DFT results

We ran r2SCAN+rVV10 on Na$_2$TiSnCl$_8$ (#10) and found that its volume per atom is 25.3 Å³/atom.
When Mg$_2$Ir (#139) is calculated with r²SCAN, the volume per atom is 16.5 Å³/atom.
When Ac$_4$NiRhBr$_2$ (#10) is calculated with r2SCAN+rVV10, the volume per atom is 32.5 Å³/atom.
When Ti2CuAu (Pmma) is calculated with r²SCAN, the volume per atom is 15.6 Å³/atom.
When RbTlCaBr$_4$ (#107) is calculated with r2SCAN+rVV10, the volume per atom is 37.0 Å³/atom.
We ran r²SCAN on Fr$_2$TlYbF$_6$ (#225) and found that its volume per atom is 22.4 Å³/atom.
We ran r²SCAN on Ca$_2$HgOsO$_6$ (#146) and found that its volume per atom is 14.5 Å³/atom.
We ran r²SCAN on Na$_2$TiV$_2$S$_6$ (#12) and found that its volume per atom is 19.3 Å³/atom.
We ran r²SCAN on Pd4Ag3Bi2 (P-3m1) and found that its volume per atom is 18.1 Å³/atom.
We ran r²SCAN on SrPdCuSb$_2$ (#129) and found that its volume per atom is 23.0 Å³/atom.
We ran r2SCAN+U on Li4Cr2Sn3V3O16 (P1) and found that its volume per atom is 10.7 Å³/atom.
When BaSrAu$_{10}$ (#47) is calculated with r²SCAN, the volume per atom is 21.8 Å³/atom.
When Ru4RhPt4 (I4/mmm) is calculated with r²SCAN, the volume per atom is 14.3 Å³/atom.
When SrAg$_2$ZnSn (#44) is calculated with r²SCAN, the volume per atom is 23.4 Å³/atom.
We ran r²SCAN on CaRh$_2$B$_2$N (#139) and found that its volume per atom is 12.0 Å³/atom.
We ran r2SCAN+U+rVV10 on NH$_4$V(HPO$_3$)$_2$ (#36) and found that its volume per atom is 9.6 Å³/atom.
When TlFeBr$_5$ (#2) is calculated with r2SCAN+U+rVV10, the volume per atom is 34.6 Å³/atom.
We ran r²SCAN on Ag2Ga5 (C2/m) and found that its volume per atom is 17.7 Å³/atom.
When Sr$_2$Ge$_3$O$_8$ (#12) is calculated with r²SCAN, the volume per atom is 12.6 Å³/atom.
When Na$_3$I$_2$Br (#139) is calculated with r2SCAN+rVV10, the volume per atom is 30.5 Å³/atom.
We ran r²SCAN on Rb$_2$RhAgH$_6$ (#164) and found that its volume per atom is 16.4 Å³/atom.
When K$_2$AgNpO$_6$ (#139) is calculated with r²SCAN (remark: Its Ag is formally divalent, but has no moment here. Opposed spins weren't tried, and may lie lower and have a far wider gap, so this state and its values may be false), the volume per atom is 15.1 Å³/atom.
When Ti2Fe3Sn2 (R3m) is calculated with r²SCAN, the volume per atom is 16.4 Å³/atom.
Experiment gives NaErS2 (R-3m) a volume of 22.37 Å³/atom (diffraction). We ran r²SCAN on NaErS$_2$ (#166) and found that its volume per atom is 22.1 Å³/atom.